[DFT (PBE)] ReZn [Pm-3m], on the lattice of MnZn: bulk modulus B = 276 GPa
[MACE-MPA-0 (machine-learned potential)] Ga2O2Se [I4/mmm]: formation energy = -1.05 eV atom⁻¹
[DFT (PBEsol)] ordered InAs0.5Sb0.5 [P-4m2] (remark: doubtful): ρ = 5.693 g/cc
[DFT (PBE)] Cd2Zn3S4Se [R3m]: cell volume per atom = 23.2 Å3/atom
[DFT-LDA] CaCl6Pb2 [I4/mmm]: cell volume per atom = 26.1 Å3/atom
[revTPSS] BaO6PbZr2 [Pm]: electron band mass = 0.68 m0
[MACE-MPA-0 (machine-learned potential)] BaSrZr2O6 [Amm2], -0.75% uniaxial strain along [010]: strain-induced change in total energy = 0.540 meV atom⁻¹, applied uniaxial stress (σ > 0 for tension) = -1.528 GPa
[LAK] ordered Hf0.5Ti0.5O2 [Pnc2], biaxially strained by +1.2% in the (001) plane: directionally averaged hole effective mass (harmonic mean) = 1.570 m0
[DFT-LDA] ZrPtGe [F-43m], at 6 GPa: cell volume per atom = 18.1 Å3/atom [lab value: ZrPtGe (Pnma) at ambient pressure: volume 16.91 Å³/atom (295 K, diffraction)]
[DFT-LDA] ordered GaSe0.5S0.5 [P3m1], at 4.5 gigapascals: theoretical band-gap energy = 0.72 eV
[DFT (PBEsol)] NiSi4Zr [R-3m]: N(E) within ~0.2 eV of E_F = 0.273 states/eV per atom
[DFT-LDA] CoPd [P3m1]: N(E) within ~0.2 eV of E_F = 0.996 states/eV per atom, mean Fermi velocity ⟨v_F⟩ = 3.329 10⁵ m/s, spin polarisation in the vicinity of the Fermi level = -57.90 %, maximum site-projected spin moment = 1.841 μ_B [lab value: CoPd (phase not stated): ordered moment 2 μB (for Co, neutron diffraction)]
[DFT (PBE)] BiLi2NbO6 [R3], biaxially strained by +2.4% in the (0001) plane: cell length a = 5.534 angstrom, unit-cell edge length c = 14.51 angstrom, ρ = 5.332 g/cc, average nearest-neighbor distance = 2.051 angstrom, min. Li–1NN distance = 2.181 angstrom, largest Li–ligand distance in the first coordination shell = 2.367 angstrom
[DFT-LDA] nevskite (BiSe) [P-3m1], +1.5% biaxial strain in the (0001) plane: theoretical band-gap energy = 0.00 eV
[SevenNet-0 (machine-learned potential)] CuNiPt2 [P-6m2]: bulk modulus B = 238 GPa
[r2SCAN meta-GGA] TlGaTe2 [R-3m] (remark: doubtful: it includes the strain energy of another functional's geometry): formation energy = -0.25 eV atom⁻¹
[SevenNet-l3i5+D3(BJ) (machine-learned potential)] ordered In0.25Al0.75As [Amm2], biaxially strained by -0.5% in the (010) plane: cell volume per atom = 24.1 Å3/atom
[DFT (PBEsol)] CN3Ti3W [P3m1], [11-20] axis strained uniaxially by +1.5%: theoretical band-gap energy = 0.00 eV
[DFT (PBE)] AlBr6Cs2Cu [P4/mmm]: formation energy = -1.24 eV atom⁻¹
[MACE-MPA-0 (machine-learned potential)] Co6FeMn [P4/mmm] (remark: without LO-TO splitting): ω_max(Γ) = 217 1/cm
[r2SCAN meta-GGA] cubic perovskite RbPbCl3 [Pm-3m], at 1 GPa: theoretical band-gap energy = 2.28 eV
[r2SCAN+rVV10] PbSi3C3Sn [P3m1], -1.6% biaxial strain in the (0001) plane (remark: doubtful: the k-mesh, or the interpolation on it, may be too coarse): N(E) within ~0.2 eV of E_F = 0.164 states/eV per atom
[DFT (PBEsol)] Cd2Ge [Fm-3m]: N(E) within ~0.2 eV of E_F = 0.244 states/eV per atom, mean Fermi velocity ⟨v_F⟩ = 9.500 10⁵ m/s, Voigt–Reuss–Hill shear modulus = 11.07 GPa, Hill-averaged Young's modulus = 31.18 GPa, C11 = 69.05 GPa, C12 = 50.34 GPa
[DFT (PBE)] C3GeSi4 [P-43m], [111] axis strained uniaxially by -1% (remark: doubtful): N(E) within ~0.2 eV of E_F = 0.109 states/eV per atom